Task: estimate the DFT (r2SCAN) result for YSc2In2N5 in Imm2 (under biaxial strain of -2% in the (001) plane).
Answer: unit-cell parameter a 3.219 Å, unit cell dimension b 4.587 Å, c 16.54 Å, density 6.506 g cm⁻³, mean nearest-neighbor separation 2.271 Å and min. Sc–1NN distance 2.250 Å

Task: estimate the DFT-PBEsol result for Li2TaNbO6 in R3 (-2% uniaxial strain parallel to [0001]).
Answer: unit-cell parameter a 5.168 Å, c 13.52 Å, density 6.114 g cm⁻³, mean nearest-neighbor separation 1.933 Å, min. Li–1NN distance 2.034 Å and maximum first-shell bond length around lithium 2.275 Å

Task: estimate the DFT-PBEsol result for Tl3Br2I in P-6m2 (+0.5% uniaxial strain along [0001]).
Answer: unit-cell parameter a 4.522 Å, c 12.43 Å, density 6.791 g cm⁻³, mean nearest-neighbor separation 3.305 Å, min. Tl–1NN distance 3.277 Å and maximum first-shell bond length around thallium 3.426 Å

Task: estimate the rev-vdW-DF2 result for GeSiCSn in R3m.
Answer: unit-cell parameter a 3.105 Å, c 25.41 Å, density 5.436 g cm⁻³ and mean nearest-neighbor separation 2.149 Å

Task: estimate the PBE+D3(BJ) result for 1T-PtSe2 in P-3m1 (at 1 GPa).
Answer: unit-cell parameter a 3.765 Å, c 4.750 Å, density 10.05 g cm⁻³, mean nearest-neighbor separation 2.522 Å, min. Pt–1NN distance 2.522 Å and maximum first-shell bond length around platinum 2.522 Å
When PtSe2 (CdI2 type, P-3m1) at ambient pressure is measured, a = 3.732, c = 5.072 Å. When PtSe2 (P-3m1) at ambient pressure is measured, the density is 9.53 g/cm³.

Q: What does DFT-PBE give for a nanosheet of MoTe2 (uniaxial Δa/a0 = +6%, with a the shortest lattice vector)?
A: The unit-cell parameter a is 3.697 Å, the unit cell dimension b is 6.265 Å, the mean nearest-neighbor separation is 2.762 Å, the height difference Δz between the highest and lowest atoms is 4.113 Å, the min. Te–1NN distance is 2.727 Å and the maximum first-shell bond length around tellurium is 2.859 Å.

Q: What does DFT-PBEsol give for BaCo2As2 in I4/mmm (under biaxial strain of +3% in the (001) plane)?
A: The unit-cell parameter a is 3.936 Å, the c is 12.27 Å, the density is 7.075 g cm⁻³, the mean nearest-neighbor separation is 2.513 Å, the min. Co–1NN distance is 2.303 Å and the maximum first-shell bond length around cobalt is 2.303 Å.
Experiment gives unstrained BaCo2As2 (ThCr2Si2-type body-centred tetragonal, I4/mmm) a = 3.957, c = 12.67 Å (diffraction).

Task: estimate the DFT-PBE result for BaMn9Ge4 in I4/mcm.
Answer: unit-cell parameter a 8.132 Å and c 12.07 Å

Q: What does DFT-PBE give for Y3Ni6Si2 in Im-3m?
A: The unit-cell parameter a is 8.766 Å.

Q: What does DFT-PBEsol give for CoPt3Ge2Si2 in Pm?
A: The unit-cell parameter a is 5.505 Å, the unit cell dimension b is 3.550 Å, the c is 5.971 Å, the density is 12.03 g cm⁻³, the mean nearest-neighbor separation is 2.393 Å and the interaxial angle β in the conventional cell is 90.66 degrees.

Task: estimate the DFT (r2SCAN) result for Pb5Ge11 in P3m1 (under biaxial strain of +2% in the (0001) plane).
Answer: unit-cell parameter a 4.369 Å, c 28.23 Å, density 6.530 g cm⁻³, mean nearest-neighbor separation 2.608 Å, min. Pb–1NN distance 2.705 Å and maximum first-shell bond length around lead 2.756 Å

Task: estimate the DFT-PBE result for Ta2O5 in I4/mmm (under an applied pressure of 4.5 GPa).
Answer: unit-cell parameter a 5.271 Å, c 9.421 Å, density 5.606 g cm⁻³, mean nearest-neighbor separation 1.904 Å, min. Ta–1NN distance 1.876 Å and maximum first-shell bond length around tantalum 1.924 Å
Experiment gives Ta2O5 (α (tetragonal)) at ambient pressure a density of 8.37 g/cm³ (296 K).

Task: estimate the PBE+D3(BJ) result for 1T-HfS2 in P-3m1 (under biaxial strain of +3% in the (0001) plane).
Answer: unit-cell parameter a 3.713 Å, c 5.671 Å, density 5.949 g cm⁻³, mean nearest-neighbor separation 2.564 Å, min. S–1NN distance 2.564 Å and maximum first-shell bond length around sulfur 2.564 Å
Measurements on unstrained HfS2 (hexagonal, P-3m1) find a = 3.64, c = 5.84 Å and a density of 6.03 g/cm³ (theoretical density).

Task: estimate the DFT-PBE result for Cs2SnPbI6 in P4/m.
Answer: unit-cell parameter a 8.791 Å, c 6.455 Å, density 4.505 g cm⁻³ and mean nearest-neighbor separation 3.351 Å

Q: What does DFT-PBEsol give for PtNiSi in P63/mmc?
A: The unit-cell parameter a is 3.980 Å, the c is 5.421 Å, the density is 12.59 g cm⁻³, the mean nearest-neighbor separation is 2.421 Å, the min. Ni–1NN distance is 2.298 Å and the maximum first-shell bond length around nickel is 2.298 Å.

Q: What does DFT (r2SCAN) give for Ba2Ni5Ge4 in C2/m (under biaxial strain of -1.6% in the (010) plane)?
A: The unit-cell parameter a is 12.28 Å, the unit cell dimension b is 4.064 Å, the c is 9.387 Å, the density is 6.936 g cm⁻³, the mean nearest-neighbor separation is 2.483 Å and the min. Ba–1NN distance is 3.349 Å.
When Ba2Ni5Ge4 (C2/m) is measured, a = 12.523, b = 4.056, c = 9.503 Å (on the paper's own axes).

Q: What does DFT-PBEsol give for V2CN in P-3m1 (-1% uniaxial strain parallel to [0001])?
A: The unit-cell parameter a is 2.783 Å, the c is 10.38 Å, the density is 6.099 g cm⁻³, the mean nearest-neighbor separation is 2.062 Å, the min. V–1NN distance is 2.054 Å and the maximum first-shell bond length around vanadium is 2.072 Å.

Q: What does DFT-PBEsol give for a nanosheet of Nb2Se2STe (uniaxial strain of +1% in the sheet plane, transverse to the shortest primitive vector)?
A: The unit-cell parameter a is 3.413 Å, the unit cell dimension b is 6.044 Å, the mean nearest-neighbor separation is 2.545 Å, the height difference Δz between the highest and lowest atoms is 3.469 Å, the min. Nb–1NN distance is 2.431 Å and the maximum first-shell bond length around niobium is 2.811 Å.

Q: What does DFT-PBE give for MnS in Cmc21 (-2.25% uniaxial strain parallel to [100])?
A: The unit-cell parameter a is 3.813 Å, the unit cell dimension b is 6.694 Å, the c is 6.436 Å, the density is 3.518 g cm⁻³, the mean nearest-neighbor separation is 2.364 Å and the min. S–1NN distance is 2.364 Å.
When unstrained MnS (Fm-3m) is measured, the density is 3.99 g/cm³ (298 K).

Task: estimate the DFT-PBE result for In2GaAlO6 in Cm (under biaxial strain of +2% in the (001) plane).
Answer: unit-cell parameter a 12.99 Å, unit cell dimension b 3.286 Å, c 6.046 Å, density 5.584 g cm⁻³, mean nearest-neighbor separation 1.942 Å and min. O–1NN distance 1.838 Å

Q: What does DFT-PBEsol give for BaSrCd4Si4 in Cm (under biaxial strain of +1% in the (001) plane)?
A: The unit-cell parameter a is 12.30 Å, the unit cell dimension b is 4.582 Å, the c is 8.884 Å, the density is 5.691 g cm⁻³, the mean nearest-neighbor separation is 2.746 Å and the min. Si–1NN distance is 2.465 Å.

Q: What does PBE+D3(BJ) give for GeSiC2 in R3m (at 4.5 GPa)?
A: The unit-cell parameter a is 3.131 Å, the c is 16.24 Å, the density is 4.505 g cm⁻³, the mean nearest-neighbor separation is 1.895 Å, the min. Ge–1NN distance is 1.932 Å and the maximum first-shell bond length around germanium is 1.932 Å.

Q: What does DFT-PBE give for Ta3W4 in R3?
A: The unit-cell parameter a is 12.06 Å, the c is 2.815 Å, the density is 17.96 g cm⁻³, the mean nearest-neighbor separation is 2.762 Å, the min. Ta–1NN distance is 2.760 Å and the maximum first-shell bond length around tantalum is 3.277 Å.

Task: estimate the DFT-PBE result for CdSb in Pbca (under biaxial strain of -1% in the (010) plane).
Answer: unit-cell parameter a 6.531 Å, unit cell dimension b 8.484 Å, c 8.633 Å, density 6.503 g cm⁻³, mean nearest-neighbor separation 2.850 Å and min. Sb–1NN distance 2.850 Å
Experiment gives CdSb (Pbca) a = 6.47 Å (300 K, on the paper's own axes). Experiment gives unstrained CdSb (Pbca) a density of 6.66 g/cm³.